compound & symmetry & theory & result & experiment \\
\hline
RhIrZn$_2$ & Fm$\bar{3}$m & r2SCAN meta-GGA & reflectance (450 nm) 50 %; reflectance (550 nm) 45 %; reflectance (633 nm) 45 %; reflectance (650 nm) 48 % & - \\
Ca$_2$Rh$_4$PdSb$_3$ & P$\bar{4}$m2 & r2SCAN meta-GGA & unscreened plasma energy of free electrons 3.14 eV; least unscreened plasma energy over polarisations 2.71 eV; lowest plasmon 14.19 eV; plasmonic quality −ε1/ε2 at 633 nm 0.29; sunlight absorbed by an opaque piece 42 %; daylight through a 10 nm film 32 % & - \\
CaPtAl4 & Pmma & r2SCAN meta-GGA & mean Bader charge (Ca) 1.32 e; mean Bader charge (Pt) -4.75 e; mean Bader charge (Al) 0.86 e & - \\
Y4RhTe2S & P2/m & r2SCAN+rVV10 & interband ε2 (3 eV) 9.6; interband ε2 (5 eV) 10 & - \\
InRuI$_6$ & C2 & r2SCAN+rVV10 & hole mass (along [10−1]) 2.0 m_e; hole mass (along b) 2.0 m_e; hole mass (along [101]) 4.4 m_e & - \\
CaMgPtGa$_2$ & Imm2 & r2SCAN meta-GGA & permittivity at 633 nm (ε1) -8.4; permittivity at 633 nm (ε2) 16 & - \\
MnCu$_4$Au & Cmmm & r2SCAN meta-GGA & states at the Fermi level 0.34 per eV per atom & - \\
SrPdPtO$_6$ & P312 & r2SCAN meta-GGA & mean electron effective mass 3.50 electron masses & - \\
La$_5$YIn$_3$ & P6$_3$/mcm & r2SCAN meta-GGA & net magnetic moment 0.2 μB per atom & - \\
Sc$_3$PdO & Cmcm & r2SCAN meta-GGA & mean Bader basin volume (Sc) 12.2 Å³; mean Bader basin volume (Pd) 31.7 Å³; mean Bader basin volume (O) 12.8 Å³ & - \\
SrMgSnBr$_6$ & P4$_2$nm & r2SCAN+rVV10 & mean Bader charge (Sr) 1.59 e; mean Bader charge (Mg) 1.72 e; mean Bader charge (Sn) 1.23 e; mean Bader charge (Br) -0.76 e & - \\
Mn$_2$Ni$_3$As & R$\bar{3}$m & r2SCAN meta-GGA & site moments (Mn) 3.98 μB; site moments (Ni) 0.50 μB & - \\
ZnC & P6$_3$/mmc & r2SCAN+rVV10 & colour CIELAB (L*) 61; colour CIELAB (a*) 25; colour CIELAB (b*) -13; colour CIELAB (C*) 28 & - \\
TlOs(PO$_4$)$_2$ & P$\bar{3}$ & r2SCAN meta-GGA & hole mass (in the ab plane) 3.6 m_e & - \\
Y$_2$Ni$_3$AuGe$_4$ & P$\bar{4}$m2 & r2SCAN meta-GGA & interband ε2 (3 eV) 11; interband ε2 (5 eV) 9.7 & - \\
MgZn$_2$Cr$_3$O$_8$ & R$\bar{3}$m & r2SCAN+U & log moment slope with log volume 0.27; hydrostatic bulk modulus 189 GPa & - \\
lithium orthoniobate & I4/mmm & HSE06 hybrid DFT & calculated least direct gap 2.69 eV; calculated band gap with spin-orbit coupling 2.61 eV & - \\
SrMg2Al2N4 & Cm & r2SCAN meta-GGA & distance to the next valence band 0.30 eV & - \\
tribarium tungstate & P2$_1$/c & r2SCAN meta-GGA & mean electron effective mass 0.83 electron masses & - \\
C14H17N3O2 & P-1 & r2SCAN+rVV10 & energy above hull 254 meV/atom; cohesive energy 4.74 eV/atom; density 1.27 g/cm³ & - \\
ilmenite-type magnesium titanate & - & r2SCAN meta-GGA & shear modulus 95.1 GPa; Young's modulus 242 GPa; Poisson ratio 0.27; density 3.90 g/cm³; hydrostatic bulk modulus 177 GPa; universal anisotropy index 0.24 & density = 3.84 g/cm³ (rhombohedral), bulk modulus = 161 GPa (single crystal, high-pressure single-crystal X-ray diffraction) \\
C$_{20}$H$_{22}$F$_4$I$_2$N$_4$O$_2$ & P$\bar{1}$ & r2SCAN+rVV10 & energy above hull 289 meV/atom; cohesive energy 4.68 eV/atom; density 2.08 g/cm³; formation energy with spin-orbit coupling -0.291 eV/atom & - \\
ordered YIn$_{0.25}$Al$_{0.75}$ & P4/mmm & r2SCAN meta-GGA & unscreened plasma energy of free electrons 3.30 eV; least unscreened plasma energy over polarisations 2.43 eV; lowest plasmon 13.23 eV; plasmonic quality −ε1/ε2 at 633 nm 0.08; sunlight absorbed by an opaque piece 41 %; daylight through a 10 nm film 17 % & - \\
Ti$_4$Nb$_4$Mo & I4/mmm & r2SCAN meta-GGA & field gradient Vzz (Ti) -0.50 ×10²¹ V/m²; field gradient's asymmetry (Ti) 0.14; quadrupole coupling size (Ti) 3.01 MHz; highest NQR line (Ti) 0.643 MHz; field gradient Vzz (Nb) 3.48 ×10²¹ V/m²; field gradient's asymmetry (Nb) 0.12 & - \\